First-principles data

compound; space group; system; functional; remark; result; experiment
La2CdSi; Pmmm, no. 47; -; MACE-MPA-0 (machine-learned potential); doubtful: it relaxed to a cell whose proportions differ from the given one's by over 8%; "C44 21.71 GPa; Hill-averaged Poisson ratio 0.347; aggregate compressional wave velocity VP 3.500 km s⁻¹; shear sound speed (polycrystalline) 1.693 km s⁻¹; elastic Debye temperature θD 186.8 K"; -
Lu2CuAl3; P3m1; -; r²SCAN; -; enthalpy of formation -0.5 eV atom⁻¹; -
Ca2TeBr2; C2/m, no. 12; -; r²SCAN+rVV10; -; atomic volume 32 Å³/atom; -
CaSn2Te3; P-3m1, no. 164; -; TM; -; enthalpy of formation -0.7 eV atom⁻¹; -
NbPd2Pt; P4/mmm, no. 123; -; MACE-MPA-0 (machine-learned potential); -; "C44 78.01 GPa; Hill-averaged Poisson ratio 0.322; aggregate compressional wave velocity VP 4.661 km s⁻¹; shear sound speed (polycrystalline) 2.390 km s⁻¹; elastic Debye temperature θD 317.3 K"; -
chalcopyrite LiInTe2; -; (110) plane strained biaxially by +2.4%, remaining dimensions unchanged; r²SCAN; -; "average nearest-neighbor distance ⟨dNN⟩ 2.824 Å; minimum first-shell distance around In 2.829 Å; maximum first-shell In–neighbour separation r_max 2.836 Å"; -
K2CdThTeS3; Pm, no. 6; -; PBEsol; doubtful; electron band mass 0.65 m_e; -
Sn2SiGe2; Imm2, no. 44; -; r²SCAN; -; average bond length from Ge to its 4 closest atoms 2.573 Å; -
AlRh2Si; P4/mmm; -; PBEsol; -; enthalpy of formation -0.9 eV atom⁻¹; -
Zr3CN2; Immm, no. 71; -; SCAN; -; theoretical band gap Eg 0.0 eV; -
YRu2Ge2; I4/mmm, no. 139; lattice fixed to that of CaRu2Ge2; PBEsol; -; ρ0 × λ (∥ c) 9.678 10⁻¹⁶ Ω m²; -
AuCN; R3m, no. 160; -; r²SCAN+D3(BJ); -; softest optical mode frequency at q = 0 (negative if unstable) 237.2 1/cm; -
InGa3AsSb3; Cm, no. 8; -; OFR2; -; enthalpy of formation 0.0 eV atom⁻¹; -
Sr3SSe2; P-3m1, no. 164; +0.5% uniaxial strain parallel to [1-100]; HISS; -; atomic volume 30 Å³/atom; -
SnGe4; Imma, no. 74; +1.2% biaxial strain parallel to (100); r²SCAN; -; atomic volume 26 Å³/atom; -
YZrPb; P4/nmm, no. 129; -; OFR2; -; enthalpy of formation -0.5 eV atom⁻¹; -
Hf2RuAu; Fm-3m, no. 225; lattice fixed to that of Hf2RuCu; HSE06; without LO-TO splitting; ω_max(Γ) 161 1/cm; -
chalcopyrite-type LiPN2; -; -; PET-OMat-S+D3(BJ) (machine-learned potential); -; atomic volume 9 Å³/atom; volume = 9.31 Å³/atom (diffraction)
MnGaGe; P4/nmm, no. 129; -1.2% biaxial strain parallel to (100); HISS; doubtful; atomic volume 17 Å³/atom; -
Al4NPSbAs; I-4, no. 82; -; r²SCAN; -; theoretical band gap Eg 1.2 eV; -
Cd2AgAlTe4; I-42m, no. 121; -; r²SCAN; without LO-TO splitting; ω_max(Γ) 300 1/cm; -
LaRu2Ga3; P6/mmm, no. 191; -; r²SCAN; doubtful: the average over energy may be far from the value at the Fermi level itself, and can even change the other way; electronic DOS in a window of about ±0.2 eV centered on the Fermi energy 0.800 states/eV per atom; -
La2InNiB2N2; P-4m2, no. 115; -; LDA; -; electronic DOS in a window of about ±0.2 eV centered on the Fermi energy 0.330 states/eV per atom; -
Nb6PdAu; Pm-3; -; PET-OMAD-S (machine-learned potential); -; bulk modulus B 178 GPa; -
BaAl2As2; R-3m, no. 166; lattice fixed to that of BaGa2As2; MGGAC; doubtful: the gap is so narrow that the bands may be crossed or inverted; theoretical direct gap Eg,dir 1.407 eV; -
CsKAg2O4; C2, no. 5; -1% biaxial strain parallel to (001); r²SCAN+D3(BJ); -; atomic volume 22 Å³/atom; -
Ta2MoCB2; Pm; -; r²SCAN; -; enthalpy of formation -0.3 eV atom⁻¹; -
AlSc3GaN5; R3m, no. 160; -; PBEsol; -; "C13 96.67 GPa; C33 475.6 GPa; C44 128.0 GPa; Hill-averaged Poisson ratio 0.233; aggregate compressional wave velocity VP 9.201 km s⁻¹; shear sound speed (polycrystalline) 5.428 km s⁻¹"; -
tetragonal BaO2; -; -0.75% uniaxial strain parallel to [110]; SCAN0; -; theoretical direct gap Eg,dir 4.826 eV; -
SiH3I; Pmn2_1, no. 31; at a pressure of 3 GPa; LDA; -; atomic volume 14 Å³/atom; SiH3I (P21/c) at ambient pressure: volume = 19.59 Å³/atom (diffraction)
rutile-type ZrO2; P4_2/mnm, no. 136; -; r²SCAN; -; atomic volume 13 Å³/atom; ZrO2 (P21/c): volume = 11.73 Å³/atom (298 K, diffraction)
orthorhombic Cu3Ge; -; -1.5% biaxial strain parallel to (001); LDA; -; electronic DOS in a window of about ±0.2 eV centered on the Fermi energy 0.282 states/eV per atom; -